Simulation summary

Ga₄HgP₄Se(112̄0) surface (R3m), 5.8 Å film by HSE06 => conduction band minimum below the vacuum level 4.61 eV
Sn₂Al₂GaRhSc₃ (Amm2) by SevenNet-0 (machine-learned potential) => volume per atom 19.8 A^3/atom
TaTi₃(100) surface (Imm2), 5.6 Å film by r2SCAN+D3(BJ)-ATM+SOC => DOS within ~0.2 eV of E_F 1.407 states/eV per atom
TiS3 (P21/m), Ir substituting for Ti, 1 in 8 by r2SCAN+D3(BJ) => energy of substitution 5.05 eV
Al₂Ni₂PtRu, (110) thin film, about 8 Å thick, with Ag for the outermost Al by optPBE-vdW => DOS within ~0.2 eV of E_F 1.015 states/eV per atom, spin polarization ratio near the Fermi energy -3.24 %, maximum local spin moment 0.395 μ_B
GaIrRuCr(110) surface (F4̄3m), 10.5 Å film by r2SCAN (remark: not the ground state; doubtful) => surface energy per unit area 2.44 J/m^2
CoKRb₂H₆ (Fm3̄m), rubidium-site cesium, 1 in 8 by HSE06 (remark: doubtful: it includes the strain energy of another functional's geometry) => energy of substitution 0.11 eV
Hf2Zr2SO5 (P1) by r2SCAN => ρ 7.707 g cm⁻³, mean NN distance 2.163 angstrom, unit-cell parameter a 5.487 angstrom, cell length b 5.492 angstrom, lattice parameter c 5.551 angstrom, average nearest-neighbor distance around S (CN = 4) 2.506 angstrom
Al₂S₃(100) surface (C2/m), 7.4 Å film by HSE06 => calculated lowest direct band-gap energy E_dir 2.789 eV [expt.: bulk Al2S3 (P61): band gap 4.1 eV]
AlInScN₃ (C2/c) by LDA => calculated maximum gap around the Fermi energy 1.841 eV, calculated HOMO-LUMO gap 1.841 eV
Y4N2STe2 (C2/m), neutral H interstitial, 27-atom cell by r2SCAN => largest atomic shift in the host crystal 0.299 angstrom
CrRbCl₃(110) surface (C2/c), 12.0 Å film by HSE06 (remark: not the ground state) => mean NN distance 2.578 angstrom, z_max − z_min of the slab's atomic positions 10.62 angstrom, min. internuclear distance 2.378 angstrom
SnGe₆S₅Te₂ (Imm2) by BLYP => calculated band-gap energy 0.00 eV
IrFeHf₂ (Fm3̄m), iron-site cobalt, 1 in 8 by r2SCAN => energy of substitution -0.49 eV
MoScO₂(101̄0) surface (R3̄m), 3.5 Å film by HISS (remark: doubtful: it includes the strain energy of another functional's geometry) => surface energy per unit area 1.45 J/m^2
4Ha-NbSe₂, selenium-site tellurium (site 1 of 4), 12.5% Te by MN15-L => DOS within ~0.4 eV of E_F 0.743 states/eV per atom
FeVTa₂(110) surface (Fm3̄m), 6.5 Å film by r2SCAN => workfunction 4.68 eV
AgAuSc, (110) thin film, about 7 Å thick, with Cu for the outermost Ag by PBEsol => workfunction 4.02 eV
In₂Te₅(II), 2D slab, 1 layer by HSE12 => ionization potential 5.72 eV
HfTiMo2N2 (Pm), neutral Ti-on-Hf antisite, 24-atom cell by r2SCAN => DOS within ~0.4 eV of E_F 0.455 states/eV per atom
ordered In₀.₅Ga₀.₂₅Al₀.₂₅P (Pm), neutral phosphorus monovacancy (site 3 of 8), 32-atom cell by r2SCAN => average nearest-neighbor outward relaxation at the defect site -0.046 angstrom, largest atomic shift in the host crystal 0.651 angstrom
Ir₃Ca₅O₁₂ (P6̄2m), oxygen-site carbon (4-fold site), 1 in 24 by r2SCAN-L => DOS within ~0.4 eV of E_F 0.474 states/eV per atom
CuAg (Cmmm) by EAM (force field) => G_Hill 34.84 GPa, VRH-averaged elastic modulus E 95.74 GPa, Poisson's ratio ν_H in the Hill approximation 0.374, longitudinal sound speed in the polycrystalline material 4.199 km/s, polycrystalline transverse sound velocity 1.885 km/s, θ_D from elastic constants 259.5 K
NiAs-type AlAs by LDA => volume per atom 17.8 A^3/atom [expt.: AlAs (F-43m): volume 22.67 Å³/atom (diffraction)]
RuLaBa₂O₆ (R3̄), ruthenium-site selenium, 1 in 4 by TM (remark: not the ground state; doubtful: it includes the strain energy of another functional's geometry) => energy of substitution 0.87 eV
TaZr₃Si₂(110) surface (Fmm2), 11.3 Å film by rMS-RPBEl => workfunction 3.25 eV
HfCu₂P₂ (P3̄m1) by AM05 => DOS within ~0.4 eV of E_F 0.162 states/eV per atom
Al₅NiPtBa(100) surface (Imm2), 6.2 Å film by WC => calculated band-gap energy 0.00 eV
PdIrY₂C (P4/mmm), neutral iridium monovacancy, 40-atom cell by r2SCAN => DOS within ~0.4 eV of E_F 0.392 states/eV per atom
B2 CuBe(110) surface, 3.8 Å film by PBEsol (remark: doubtful) => DOS within ~0.2 eV of E_F 0.453 states/eV per atom
ordered Mg₀.₄Cd₀.₆S(100) surface (Imm2), 8.1 Å film by r2SCAN+D4 => ionization potential 6.48 eV
ordered Ba₂Zn₀.₇₅Hg₀.₂₅As₀.₅P₁.₅ (P1) by SevenNet-0 (machine-learned potential) => K_0 31 GPa